First-principles data

Ba₂PdSn₆(101̄0) surface (P3̄m1, No. 164), 5.9-Å-thick slab by r2SCAN+SOC => density of states within about 0.2 eV of the Fermi energy 0.400 states/eV per atom
YNi₄GaAl₂(112̄0) surface (R3̄m, No. 166), 4.0-Å-thick slab by r²SCAN => density of states within about 0.2 eV of the Fermi energy 0.708 states/eV per atom
SrPdRuGe₂(100) surface (I4̄m2, No. 119), 6.3-Å-thick slab by HSE06 => density of states within about 0.2 eV of the Fermi energy 0.390 states/eV per atom
Mn₃Ga (P6₃/mmc, No. 194) by HSE12s (remark: not the ground state) => density of states within about 0.2 eV of the Fermi energy 0.490 states/eV per atom, near-EF spin polarization -53.51 %, maximum site-projected spin moment 3.792 Bohr magnetons; vs lab value: Mn3Ga (I4/mmm): ordered moment 2 μB (powder, for Mn, neutron diffraction)
CoPd, (0001)-oriented slab, t_film ≈ 8 Å, surface ∥ parent {111}_cubic, outermost Pd → Ag by rMS-RPBEl => density of states within about 0.2 eV of the Fermi energy 0.676 states/eV per atom, near-EF spin polarization -54.62 %, maximum site-projected spin moment 1.879 Bohr magnetons
CaPtAl (Pnma), (100) surface, 7.1 Å film by PBEsol => density of states within about 0.2 eV of the Fermi energy 0.698 states/eV per atom
Y3AuAl3Ge2 (P-62m), (10-10) surface, 6.0 Å film by HSE06 => density of states within about 0.2 eV of the Fermi energy 0.139 states/eV per atom
CrAl₄, (101)-oriented slab, ~12 Å thick ({215} of the parent tetragonal lattice), outermost Al replaced by Au by r²SCAN => density of states within about 0.2 eV of the Fermi energy 0.439 states/eV per atom, near-EF spin polarization -18.09 %, maximum site-projected spin moment 3.613 Bohr magnetons
Nb₄VIr₅(110) surface (P4/mmm, No. 123), 8.0-Å-thick slab by rev-vdW-DF2 => density of states within about 0.2 eV of the Fermi energy 1.095 states/eV per atom
TaCo3 (P63/mmc), (10-10) surface, 8.8 Å film by SOGGA => density of states within about 0.2 eV of the Fermi energy 1.199 states/eV per atom, near-EF spin polarization -48.14 %, maximum site-projected spin moment 1.450 Bohr magnetons
Ca4Mg5Sc (P4/mmm), (110) surface, 8.0 Å film by r²SCAN => density of states within about 0.2 eV of the Fermi energy 1.012 states/eV per atom
Ca2Au2Cu (Immm) by r²SCAN => density of states within about 0.2 eV of the Fermi energy 0.385 states/eV per atom
La₃Bi₂Te(100) surface (Immm, No. 71), 9.2-Å-thick slab by r²SCAN => density of states within about 0.2 eV of the Fermi energy 0.566 states/eV per atom
HfPdAgIn(110) surface (F4̄3m, No. 216), 7.0-Å-thick slab by PBEsol (remark: doubtful) => density of states within about 0.2 eV of the Fermi energy 0.767 states/eV per atom
MgRuAs(101̄0) surface (P6̄2m, No. 189), 5.8-Å-thick slab by HSE12 => density of states within about 0.2 eV of the Fermi energy 0.295 states/eV per atom
In₅As₂Sb₃(112̄0) surface (R3̄m, No. 166), 8.2-Å-thick slab by r²SCAN (remark: doubtful) => density of states within about 0.2 eV of the Fermi energy 0.389 states/eV per atom
Pt₂Cu(001) surface (I4/mmm, No. 139), 16.7-Å-thick slab by r2SCAN+SOC => density of states within about 0.2 eV of the Fermi energy 1.140 states/eV per atom
Pt₂B(010) surface (Fddd, No. 70), 8.6-Å-thick slab by r2SCAN+SOC (remark: doubtful) => density of states within about 0.2 eV of the Fermi energy 0.333 states/eV per atom
Hf4NbN4 (I4/m), (001) surface, 6.8 Å film by r2SCAN+rVV10 => density of states within about 0.2 eV of the Fermi energy 0.427 states/eV per atom
Cr₃Ru (P4/mmm, No. 123) by r²SCAN (remark: doubtful) => density of states within about 0.2 eV of the Fermi energy 0.890 states/eV per atom, ⟨vF⟩ 2.153 10⁵ m/s, near-EF spin polarization 77.07 %, maximum site-projected spin moment 2.377 Bohr magnetons
BaAg₂Sn₂(100) surface (I4/mmm, No. 139), 9.6-Å-thick slab by PBEsol+D3(BJ) => density of states within about 0.2 eV of the Fermi energy 0.467 states/eV per atom
CaY₂Zn₂, (100)-oriented slab, thickness ≈ 12 Å, indices referred to the ordered cell, Sc substituted for the outermost Y by r²SCAN => density of states within about 0.2 eV of the Fermi energy 1.018 states/eV per atom
SrNi2Ge2 (I4/mmm), (101) surface, 3.8 Å film by r2SCAN+rVV10 (remark: doubtful) => density of states within about 0.2 eV of the Fermi energy 0.360 states/eV per atom
Ba2Rh (P-3m1), (11-20) surface, 8.8 Å film by BEEF-vdW (remark: doubtful) => density of states within about 0.2 eV of the Fermi energy 0.961 states/eV per atom